Computed values

- L21 Ni$_2$ZrAl: LAK (remark: in its own antiferromagnetic order) magnetic moment 0.0 μB per atom
- B20 chromium monosilicide: r2SCAN meta-GGA (remark: in its own antiferromagnetic order) magnetic moment 0.0 μB per atom
- DyFeO3 (Pnma): revPBE (remark: in its own antiferromagnetic order; 4f moments left out) magnetic moment 0.0 μB per atom
- LaIr3 (R-3m): HSE06+D3 magnetic moment 0.0 μB per atom
- iridium(IV) oxide (P4$_2$/mnm): vdW-DF2 magnetic moment 0.0 μB per atom
- orthorhombic dicobalt silicide: RPBE magnetic moment 0.3 μB per atom
- europium zinc phosphide (EuZn$_2$P$_2$) (P-3m1): BLYP magnetic moment 1.4 μB per atom; vs expt.: saturation moment per atom 1.36 μB (trigonal CaAl2Si2-type, single crystal, 2 K, SQUID magnetisation isotherm)
- Ti-Ga compound Ti$_2$Ga (P6$_3$/mmc): revTPSS magnetic moment 0.0 μB per atom
- Fe2VSn (Fm-3m): r2SCANh (remark: in its own antiferromagnetic order) magnetic moment 0.0 μB per atom
- hexagonal FeGe (P6/mmm): vdW-DF3-opt2 (remark: in its own antiferromagnetic order) magnetic moment 0.0 μB per atom; vs expt.: FeGe (B20, P213): saturation moment per atom 0.5 μB (bulk, field-saturated helimagnet)
- Ba4Ru3O10 (Cmce): r2SCAN meta-GGA (remark: in its own antiferromagnetic order) magnetic moment 0.0 μB per atom
- double perovskite cesium sodium iron chloride (Fm-3m): B3LYP (remark: in its own antiferromagnetic order) magnetic moment 0.0 μB per atom
- copper(II) metaborate (I-42d): r2SCAN+D3 magnetic moment 0.1 μB per atom
- rutile chromium(IV) oxide (P4$_2$/mnm): DFT (PBE) magnetic moment 0.7 μB per atom; vs expt.: saturation moment per atom 0.63 μB (powder, 5 K, SQUID magnetometry)
- hexagonal Mn3Ge (P63/mmc): r2SCANh magnetic moment 1.0 μB per atom; vs expt.: Mn3Ge (D0_22, I4/mmm): saturation moment per atom 0.23 μB (298 K, composition Mn3.4Ge)
- L21 Co$_2$MnSi: LAK magnetic moment 1.3 μB per atom; vs expt.: saturation moment per atom 1.2 μB (L21, polycrystal, bulk sample)
- L10 platinum manganese: BLYP (remark: in its own antiferromagnetic order) magnetic moment 0.0 μB per atom
- KYbSiS$_4$ (P2$_1$): BEEF-vdW magnetic moment 0.1 μB per atom
- UO (Fm-3m): rVV10 magnetic moment 1.0 μB per atom
- Fe-Mn-Ga compound Fe$_2$MnGa (Fm-3m): B3LYP (remark: in its own antiferromagnetic order) magnetic moment 0.0 μB per atom
- CdI2-type TiCl2 (P-3m1): rev-vdW-DF2 magnetic moment 0.0 μB per atom
- diiron phosphide (P-62m): MS2 (remark: in its own antiferromagnetic order) magnetic moment 0.0 μB per atom; vs expt.: saturation moment per atom 0.98 μB (single crystal, 4.2 K, magnetization along the principal axes)
- chromium monoarsenide (Pnma): MS2 (remark: in its own antiferromagnetic order) magnetic moment 0.0 μB per atom; vs expt.: CrAs (zincblende, F-43m): saturation moment per atom 1.5 μB (film, 300 K, epitaxial on GaAs(001), field in plane, SQUID magnetometry)
- MnGeO3 (Pbca): RPBE (remark: in its own antiferromagnetic order) magnetic moment 0.0 μB per atom
- distorted inverse spinel lithium copper vanadate: HSEsol (remark: in its own antiferromagnetic order) magnetic moment 0.0 μB per atom; vs expt.: saturation moment per atom 0.1643 μB (single crystal, in a saturating field, along c, 1.3 K, pulsed-field magnetisation)
- lithium calcium osmium oxide (LiCa$_3$OsO$_6$) (R-3c): r2SCAN+rVV10 (remark: in its own antiferromagnetic order) magnetic moment 0.0 μB per atom
- iron(III) selenite (P6$_3$/m): vdW-DF3-opt2 (remark: in its own antiferromagnetic order) magnetic moment 0.0 μB per atom
- Sr (Fm-3m): DFT (PBEsol) magnetic moment 0.0 μB per atom
- A15 Ti$_3$Ir: DFT-LDA magnetic moment 0.0 μB per atom
- Ce-Pd-Bi compound Ce$_3$Pd$_3$Bi$_4$ (I-43d): revPBE (remark: in its own antiferromagnetic order) magnetic moment 0.0 μB per atom
- thiospinel CuRh$_2$S$_4$: rVV10 magnetic moment 0.0 μB per atom
- Heusler Co$_2$FeSi: vdW-DF2 magnetic moment 1.4 μB per atom; vs expt.: saturation moment per atom 1.468 μB